Within r2SCAN, the Zr-Cd-Zn compound Zr2CdZn6 (P6/mmm) is found to have a volume of 17.0 Å³/atom.
Within MACE-MPA-0 (machine-learned potential), tantalum titanium silicide (TaTi3Si8) (C222) is found to have a volume of 14.2 Å³/atom.
yttrium copper lithium carbide (Y2CuLiC) (P4/mmm) was studied in PET-OMAD-S (machine-learned potential), where its volume equals 18.5 Å³/atom.
the Ir-Rh compound IrRh (Pmmn) was studied in HSE06, where its volume equals 13.7 Å³/atom.
Within HSE06, In4N3As (Pm) is found to have a volume of 18.1 Å³/atom.
the V-Au compound VAu2 (Cmcm) was studied in HSE06, where its volume equals 17.0 Å³/atom. Experimentally, VAu2 (Cmcm) has a volume of 15.93 Å³/atom (diffraction).
sodium lithium gold fluoride (NaLiAu2F8) (C2/m) (+2.4% biaxial strain in the (001) plane) was studied in SevenNet-0 (machine-learned potential), where its volume equals 15.5 Å³/atom.
Within SevenNet-0 (machine-learned potential), Sr2AlO3H (I4mm) (+3% biaxial strain in the (110) plane) is found to have a volume of 14.0 Å³/atom.